| Compound | Space group | Functional | Average volume per atom [Å³ per atom] | expt. |
|---|---|---|---|---|
| PbCu2S3 | Cmc21 | DFT-r2SCAN | 21 | - |
| YSc(PO4)2 | I-4m2 | DFT-r2SCAN | 11 | - |
| Sc2Zr | C2/m | DFT-r2SCAN | 24 | - |
| FeNi3Al2 | P-3m1 | DFT-r2SCAN | 12 | - |
| LaMn2P2 | I4/mmm | revTPSS | 16 | - |
| TcNi | P4/mmm | DFT-r2SCAN | 12 | - |
| La5Sb4S | I4/m | DFT-r2SCAN | 33 | - |
| CuAuF5 | P-1 | r2SCAN+U | 14 | volume = 13.74 Å³/atom (diffraction) |
| Zr2Fe3Ga | P63/mmc | DFT-r2SCAN | 15 | - |
| TiMoN2 | Pmmn | DFT-r2SCAN | 10 | - |
| Y2Rh3Al9 | Cmcm | DFT-r2SCAN | 17 | - |
| BaZn2O3 | Cmc21 | DFT-r2SCAN | 15 | - |
| SmYS2 | R-3m | DFT-r2SCAN | 22 | - |
| Dy3AsS2 | Immm | DFT-r2SCAN | 22 | - |
| trirutile-type Li2MoF6 | P42/mnm | r2SCAN+U | 11 | volume = 11.21 Å³/atom (diffraction) |
| MnF3 | C2/c | r2SCAN+U | 13 | volume = 12.55 Å³/atom (diffraction) |